First-principles data

## SnCo(100) slab (space group No. 198)
DFT (r2SCAN) results
surface energy σ: 0.6 J/m²

## Al3GaN4 (space group No. 6)
an optimally tuned hybrid with spin-orbit coupling results
calculated band gap: 5.6 eV
observed: Al0.75Ga0.25N (alloy, wurtzite, P63mc): band gap 5.25 eV (film, 300 K, deep-UV photoluminescence)

## beta-Ge3N4
AFQMC on cohesion (with the RPA's size correction) results
AFQMC atomization energy per atom: 4.67 eV per atom
relative correlation contribution to the cohesive energy: 50 %

## CsCrN2 (space group Fd-3m), (111) surface
DFT (r2SCAN) results
surface energy σ: 0.6 J/m²

## Ga4Co3Mn (space group No. 139)
DFT (r2SCAN) results
remark: not an altermagnet
current spin polarization P (maximized over direction): 0.00 %
largest altermagnetic band splitting: 0.00 eV
average altermagnetic spin splitting: 0.000 eV

## Rb2Na4Co2O5 (space group P42/mnm)
hybrid DFT (HSE06) results
Heyd–Scuseria–Ernzerhof (HSE06) bulk modulus B: 46 GPa
shear modulus (HSE06): 17 GPa
HSE06 Young's modulus: 46 GPa

## CuSr2Si (space group No. 11)
DFT (r2SCAN) results
V/N: 29 A^3/atom

## B20 NiSi (space group P213)
DFT (r2SCAN) results
modulus of rigidity: 45 GPa
modulus of elasticity in tension: 125 GPa
observed: NiSi (Pnma): Young's modulus 132 GPa (average for polycrystalline thin film)

## Sb3AsTe3 (space group No. 160)
HSE06+D3 results
remark: relaxed again to a c axis 6% shorter than its try's
Heyd–Scuseria–Ernzerhof (HSE06) bulk modulus B: 52 GPa
shear modulus (HSE06): 36.7 GPa
HSE06 Young's modulus: 89 GPa

## AlPO4 (space group No. 4)
DFT (r2SCAN) results
static relative permittivity: 4
observed: AlPO4 (phase not stated): static permittivity 3 (microwave dielectric ceramic)

## Rh2MgSb(221) slab (space group No. 225)
DFT (r2SCAN) results
work function Φ: 4.0 eV

## (CH7N4)(N2SO2F5) (space group P-1)
r2SCAN+rVV10 results
calculated band gap: 3.9 eV

## Ta3YN6 (space group No. 206)
DFT (r2SCAN) results
V/N: 12 A^3/atom

## Pd5Mn (space group No. 189)
DFT (r2SCAN) results
remark: the magnetic order is undecided
maximum magnetic moment on an individual atom: 4.23 μ_B
μ_0M_s: 0.73 T
unsigned degree of spin polarisation at E_F: 50.5 %
lowest energy among non-FM spin configurations, referenced to FM: 6 meV per magnetic atom

## B2 CoAl (space group Pm-3m)
DFT (r2SCAN) results
theoretical density: 6.27 g/cm^3
E_coh: 4.70 eV per atom
DOS(E_F): 0.182 per eV per atom
observed: density 6.04 g/cm³ (cubic, theoretical density)

## Sr3Ge4P6 (space group No. 11)
DFT (r2SCAN) results
formation enthalpy: -0.6 eV per atom

## orthorhombic LaGaO3 (space group Pnma)
the RPA on formation and cohesion (on r2SCAN's orbitals) results
random-phase-approximation (RPA) formation energy: -2.96 eV per atom

## Ca4Se3Cl2 (space group No. 12)
diffusion Monte Carlo on cohesion (with LDA's fixed nodes) results
DMC cohesive energy: 4.45 eV per atom

## ZnLi6O4 (space group No. 137)
DFT (r2SCAN) results
net magnetization: 0.0 Bohr magnetons per atom

## chalcopyrite ZnGeSb2 (space group No. 122)
hybrid DFT (HSE06) results
calculated E_g^dir: 0.51 eV

## Fe3Zr2Ge (space group No. 194)
DFT (r2SCAN) results
V/N: 15 A^3/atom

## MgHfO3 (space group R3c), (0001) surface
DFT (r2SCAN) results
remark: may be polar
surface energy σ: 1.9 J/m²

## C6O2F4(100) slab (space group No. 14)
r2SCAN+rVV10 results
IP: 7.5 eV

## Pd2B (space group No. 58)
DFT (r2SCAN) results
theoretical density: 9.76 g/cm^3
decomposition energy ΔE_d (compound minus competing phases): -32 meV atom⁻¹
E_coh: 5.07 eV per atom
DOS(E_F): 0.26 per eV per atom
observed: density 9.93 g/cm³ (orthorhombic, theoretical density)